Computed values

At the MACE-MPA-0 (machine-learned potential) level, RuHfSrBaO<sub>6</sub> [F-43m] (remark: without LO-TO splitting) shows a highest Γ-point phonon frequency of 755 cm⁻¹. At the MACE-MPA-0 (machine-learned potential) level, GaLaSrO<sub>4</sub> [I4mm] (remark: without LO-TO splitting) shows a highest Γ-point phonon frequency of 597 cm⁻¹. In experiments on GaLaSrO4 (alloy, I4/mmm), the highest zone-centre phonon is 663.2 cm⁻¹ (300 K, infrared reflectance fit). At the EDIP (force field) level, 3C-SiC (+1.2% uniaxial strain along [001]) (remark: without LO-TO splitting) shows a highest Γ-point phonon frequency of 1098 cm⁻¹. As measured, unstrained SiC (3C (zinc blende), F-43m) has a highest zone-centre phonon of 797.5 cm⁻¹ (292 K, FTIR reflectance). At the PET-OMat-S (machine-learned potential) level, MoBiN<sub>3</sub> [P4mm] (remark: without LO-TO splitting) shows a highest Γ-point phonon frequency of 915 cm⁻¹. At the PBEsol+D3(BJ) level, beta-GaSe [P6<sub>3</sub>/mmc] (+1.6% biaxial strain in the (0001) plane) (remark: without LO-TO splitting) shows a highest Γ-point phonon frequency of 307 cm⁻¹. In the lab, unstrained GaSe (hexagonal layered (beta), P63/mmc) shows a highest zone-centre phonon of 306.4 cm⁻¹ (single crystal, Raman scattering). According to MACE-MPA-0 (machine-learned potential), Sn<sub>2</sub>Nb<sub>3</sub>Ta<sub>3</sub> [Pmm2] (remark: without LO-TO splitting) has a highest Γ-point phonon frequency of 158 cm⁻¹. At the PBE+D3(BJ) level, BiTeCl [P6<sub>3</sub>mc] (+1% biaxial strain in the (0001) plane) (remark: without LO-TO splitting) shows a highest Γ-point phonon frequency of 190 cm⁻¹. According to r²SCAN, TiPbO<sub>2</sub>Se [P4/mmm] (on the lattice of PbTiO2S) (remark: without LO-TO splitting) has a highest Γ-point phonon frequency of 390 cm⁻¹.